Calculated properties

1. HfMo$_{2}$N$_{3}$ (P$\bar{3}$m1), using the HfTa$_{2}$N$_{3}$ cell parameters: PBE mean nearest-neighbour distance 2.212 Å, mean Mo-site bond distance (CN = 6) 2.227 Å
2. ZrSi2O6 (C222), at 2 GPa: PBEsol calculated minimum direct energy gap 5.338 eV
3. CrBr$_{3}$ (R$\bar{3}$), -1.5% equibiaxial strain in (0001): LDA net spin moment 0.75 μ_B/atom [measured: unstrained CrBr3 (BiI3 type, R-3): saturation moment per atom 0.75 μB (saturation magnetization, easy axis c)]
4. CdCoSe$_{2}$ (R3m): optB88-vdW net spin moment 0.57 μ_B/atom
5. SrScSn$_{2}$Si$_{2}$ (Amm2), -1.5% equibiaxial strain in (001): revTPSS density of states within about 0.2 eV of the Fermi energy 0.443 states/eV per atom
6. ordered GeS$_{0.5}$Se$_{0.5}$ (R$\bar{3}$m), at 4 gigapascals: r2SCAN calculated band gap E$_{g}$ 0.00 eV [measured: GeS0.5Se0.5 (alloy, Pnma) at ambient pressure: band gap 1.28 eV (optical absorption)]
7. PdNi$_{2}$ (P$\bar{3}$m1): PBE net spin moment 0.54 μ_B/atom
8. face-centered cubic Cd: PBEsol volumetric mass density 9.006 g/cc [measured: Cd (hcp, P63/mmc): density 8650 kg/m³ (293 K)]
9. In3AlN4 (R3m), on the lattice of In3GaN4: HSE06 calculated band gap E$_{g}$ 1.05 eV
10. NbMoS$_{2}$Se$_{2}$ (P3m1): GFN1-xTB (tight binding) (remark: without LO-TO splitting) highest optical phonon frequency at Γ 355 cm⁻¹
11. HfSi3O8 (C222): r2SCAN static dielectric constant κ 17.1
12. LaMnAu$_{2}$ (P4/mmm), +2% equibiaxial strain in (001): PBE net spin moment 1.02 μ_B/atom